{"compound": "CuAlCl2Br2", "space_group": "Cm", "method": "PBE+D3(BJ)", "volume [Å³/atom]": 23}
{"compound": "cubic strontium fluoride", "space_group": "Fm-3m, #225", "system": "(110) in-plane biaxial strain of -0.5%", "method": "PET-OMat-S (machine-learned potential)", "volume [Å³/atom]": 17, "lab value": "unstrained SrF2 (Fm-3m): volume 16.26 Å³/atom (diffraction)"}